We ran r²SCAN on SnZn3Cu12 (No. 123) (at 16 gigapascals) and found that its relative volume change is -8.641 %. When Ga2ZnCo9 (No. 123) is calculated with PBEsol, the net spin moment is 1.04 μ_B/atom. When SiAs (silicon monoarsenide) (No. 58) (at 8 gigapascals) is calculated with r2SCAN+SOC, the volume is 18.3 Å³/atom. We ran HSE12s on RhSmP (No. 109) (lattice parameters set to LaRhP values) and found that its calculated band gap is 0.00 eV. When Mg2Co5Fe (No. 139) is calculated with MACE-MPA-0 (machine-learned potential), the incompressibility is 128 GPa. We ran MVS on inverse Heusler Mn2CoAl (F-43m) and found that its highest spin magnetic moment among all atomic sites is 3.522 μ_B. When InGa3N3Sb (Cm) (+2.4% biaxial strain in the (001) plane) is calculated with AM05, the volume is 19.4 Å³/atom. We ran PBEsol on ZrCr4Se8 (No. 164) (+1.5% biaxial strain parallel to (0001)) and found that its DOS within ~0.4 eV of E_F is 0.416 states/eV per atom, its spin polarisation of the electronic states near the Fermi level is 55.99 %, its highest spin magnetic moment among all atomic sites is 2.780 μ_B, its energy difference ΔE with respect to the unstrained lattice is 3.094 meV/atom and its mean in-plane normal stress in the tension-positive convention is 1.785 GPa. When Zr2AlKO6 (No. 47) is calculated with SevenNet-l3i5+D3(BJ) (machine-learned potential), the lowest q = 0 optical phonon frequency ν_opt (minus sign if imaginary) is 36.40 1/cm. We ran PET-OMat-S (machine-learned potential) on Pd9MnTa2 (No. 139) (I4/mmm ordered phase, 67% dissimilar pairs) (remark: not the ground state) and found that its S-wave velocity of the polycrystalline material is 2.441 km s⁻¹ and its elastic Debye temperature θ_D is 326.9 K. When PbBi2SrO6 (No. 146) is calculated with DD-r2SCANH, the calculated direct gap E_g,dir is 3.435 eV and the median ħω of optical transitions is 7.176 eV. We ran HSE06 on SnPtY (No. 216) and found that its volume is 24.1 Å³/atom. When ordered Sr0.5Ca1.5Ge3 (No. 6) is calculated with r²SCAN, the DOS within ~0.2 eV of E_F is 0.186 states/eV per atom. We ran r²SCAN on U2OsC2 (I4/mmm) (+2.4% biaxial strain in the (001) plane) (remark: doubtful) and found that its lowest q = 0 optical phonon frequency ν_opt (minus sign if imaginary) is 86.22 1/cm. When L12 Ni3Pt (-1.5% [110] uniaxial strain) is calculated with optPBE-vdW, the net spin moment is 0.59 μ_B/atom. Measurements on unstrained Ni3Pt (Cu3Au type (L1_2), ordered, Pm-3m) find a saturation moment per atom of 0.38 μB (annealed, ordered; extrapolated to 0 K). When InPd2Ce (No. 225) is calculated with SevenNet-0 (machine-learned potential), the enthalpy of formation is -0.73 eV per atom. We ran PET-OMAD-S (machine-learned potential) on BaSr3O8 (Fmmm) (-1% uniaxial strain along [001]) and found that its volume is 15.5 Å³/atom. We ran r²SCAN on Pt4Nb3 (No. 139) and found that its volumetric mass density is 15.14 g cm⁻³, its average nearest-neighbor distance is 2.726 Å, its lattice parameter a is 3.382 Å, its c is 20.32 Å and its Nb-site bond distance averaged over the first neighbor shell is 2.953 Å. When Zn5RuSc (No. 123) (+2.4% biaxial strain parallel to (001)) is calculated with r²SCAN, the DOS within ~0.2 eV of E_F is 0.583 states/eV per atom, the energy difference ΔE with respect to the unstrained lattice is 4.160 meV/atom and the mean in-plane normal stress in the tension-positive convention is 1.580 GPa. We ran r2SCAN+D3(BJ) on Ta2HfTe6 (No. 12) (at 1 gigapascals) and found that its distance from hafnium to the furthest atom in its first coordination sphere is 2.850 Å and its relative volume change is -2.890 %. We ran HSE06 on SnLa2SrO6 (No. 146) (R3 ordered phase, 62% dissimilar pairs) (remark: doubtful: a label or description may not fit the structure that was computed) and found that its calculated band gap is 5.31 eV. When Ta2Hf2Se7Te (No. 6) is calculated with LDA, the calculated band gap is 0.00 eV. We ran MACE-MPA-0 (machine-learned potential) on W2Mo3HfN6 (No. 156) and found that its volume is 10.3 Å³/atom. We ran BEEF-vdW on CuPdHf (No. 107) and found that its DOS within ~0.2 eV of E_F is 0.423 states/eV per atom and its avg. Fermi velocity v_F is 4.779 10⁵ m/s. We ran PBEsol on SrGeOSe2 (No. 19) and found that its calculated band gap is 2.19 eV. Experimentally, it has a band gap of 3.16 eV (UV-vis diffuse reflectance). When Ir4La2Si4ON (No. 123) is calculated with r²SCAN, the enthalpy of formation is -1.43 eV per atom. We ran HSEsol on GaCo6Mn5 (No. 65) (remark: doubtful: the cell isn't fully relaxed) and found that its DOS within ~0.4 eV of E_F is 0.344 states/eV per atom, its spin polarisation of the electronic states near the Fermi level is -30.11 % and its highest spin magnetic moment among all atomic sites is 3.773 μ_B. When CdCoLa2Mg (No. 123) is calculated with PBEsol+DMFT, the largest long-lived d-shell local moment in the paramagnetic state is 0.088 μ_B, the max. instantaneous d moment is 1.346 μ_B and the m*/m_band is 1.063. We ran r²SCAN on CuLuO3 (No. 221) and found that its incompressibility is 212 GPa. When Zr3V2C3N2 (I4/mmm) is calculated with r²SCAN, the volumetric mass density is 6.494 g cm⁻³, the average nearest-neighbor distance is 2.117 Å, the lattice parameter a is 3.164 Å, the c is 22.45 Å and the average distance from the Zr site to its 6 nearest neighbors is 2.268 Å. When Ta2PdO6 (No. 136) is calculated with WC, the DOS within ~0.4 eV of E_F is 0.475 states/eV per atom. When Co4Ga3Sn (P4/mmm) (-0.75% uniaxial strain along [100]) is calculated with MS2, the calculated band gap is 0.00 eV.